Computed values

formula; symmetry; case; experimental value; functional; remark; VBM depth below vacuum [eV]
(11-20) Ge1 Si3 surface; No. 160; 15.5 Å film with H-terminated surfaces; -; HSE06@PBE; -; 4.86
Sn3S3Te2Se; -; sheet; -; DFT-PBEsol; doubtful; 5.77
yttrium aluminum oxide (YAlO3); No. 167; (11-20) surface, 8.0 Å thick layer; -; RPBE; -; 6.16
zinc-blende InP; F-43m; (110) surface, 8.4 Å film; ionisation energy = 5.69 eV ((110) face, photoelectric threshold); RPBE+D3(BJ); -; 5.30
(110) Pb2 S1 Se1 surface; No. 123; 12.0 Å thick layer; -; DFT-PBEsol; -; 4.42
(11-20) As1 In3 P2 surface; No. 156; 8.4 Å thick layer; -; DFT (LDA); -; 5.25
CdBeSeTe; P3m1; (11-20) surface, 6.2 Å film; -; DFT-PBE; -; 5.69
Y2Sc3N5; -; (100) film, about 10 Å thick ({211} on the underlying cubic axes); -; DFT-PBE; -; 3.09
(001) scheelite-type PbWO4 surface; -; 8.9 Å thick layer; -; WC; -; 6.90
barium strontium hafnium oxide (BaSrHf2O6); No. 121; (100) surface, 5.8 Å thick layer; -; DFT-PBEsol; -; 5.00
(110) chalcopyrite CuAlS2 surface; -; 7.5 Å thick layer; -; PBE+D3; -; 5.52
α-quartz SiO2; P3221; (0001) surface, 5.4 Å film; SiO2 (amorphous): ionisation energy = 9.4 eV; r2SCAN0+D4; -; 10.14
(0001) α-quartz GeO2 surface; -; 15.2 Å thick layer; -; DFT-r2SCAN; -; 8.73
(010) O4 Si1 Sn1 surface; No. 65; 16.1 Å thick layer; -; LAK; -; 7.43
RbKS3; Cmc21; (100) surface, 11.0 Å film; -; SCAN; -; 4.83
Al4P3As; Cm; (010) surface, 7.8 Å film; -; rev-vdW-DF2; -; 5.83